Simulation summary

When Mn3WO6 [R-3] (double counting: following, bands: pbesol, kelvin: 600) is calculated with PBEsol+DMFT at 600 K, paramagnetic, the paramagnet's gap by DMFT is 2.9 eV, the paramagnet's largest lasting local moment along one axis by DMFT is 4.83 μB and the largest instantaneous local moment along one axis by DMFT is 4.85 μB.
When Ca2VO4 [I4/mmm] (double counting: following, kelvin: 600) is calculated with r2SCAN+DMFT at 600 K, paramagnetic, the paramagnet's gap by DMFT is 0.0 eV, the paramagnet's largest lasting local moment along one axis by DMFT is 0.62 μB and the largest instantaneous local moment along one axis by DMFT is 1.55 μB.
We ran PBEsol+DMFT at 600 K with a fixed double counting, paramagnetic on Magnéli phase V6O11 (double counting: fixed, bands: pbesol, kelvin: 600) and found that its paramagnet's gap by DMFT is 0.0 eV, its paramagnet's largest lasting local moment along one axis by DMFT is 1.65 μB and its largest instantaneous local moment along one axis by DMFT is 2.03 μB.
When Cr3BO6 [Pnma] (double counting: following, kelvin: 600) is calculated with r2SCAN+DMFT at 600 K, paramagnetic, the paramagnet's gap by DMFT is 2.8 eV, the paramagnet's largest lasting local moment along one axis by DMFT is 2.90 μB and the largest instantaneous local moment along one axis by DMFT is 3.03 μB.
When MnSb2Se4 [C2/m] (double counting: following, kelvin: 600) is calculated with r2SCAN+DMFT at 600 K, paramagnetic, the paramagnet's gap by DMFT is 1.2 eV, the paramagnet's largest lasting local moment along one axis by DMFT is 4.78 μB and the largest instantaneous local moment along one axis by DMFT is 4.80 μB. Measurements on MnSb2Se4 (C2/m) find a band gap of 0.31 eV (powder, infrared diffuse reflectance).
When cubic perovskite BaMoO3 [Pm-3m] (double counting: following, kelvin: 600) is calculated with r2SCAN+DMFT at 600 K, paramagnetic, the paramagnet's gap by DMFT is 0.0 eV.
When rock-salt NiO (double counting: following, kelvin: 600) is calculated with r2SCAN+DMFT at 600 K, paramagnetic, the paramagnet's gap by DMFT is 5.0 eV, the paramagnet's largest lasting local moment along one axis by DMFT is 1.88 μB and the largest instantaneous local moment along one axis by DMFT is 1.91 μB. As measured, NiO (rocksalt, Fm-3m) has a band gap of 4.2 eV.
We ran r2SCAN+DMFT at 600 K, paramagnetic on Ni3(AsO4)2 [Cmce] (double counting: following, kelvin: 600) and found that its paramagnet's gap by DMFT is 4.4 eV, its paramagnet's largest lasting local moment along one axis by DMFT is 1.88 μB and its largest instantaneous local moment along one axis by DMFT is 1.91 μB.
We ran r2SCAN+DMFT at 600 K, paramagnetic on MgMo2O4 [Fd-3m] (double counting: following, kelvin: 600) and found that its paramagnet's gap by DMFT is 0.0 eV.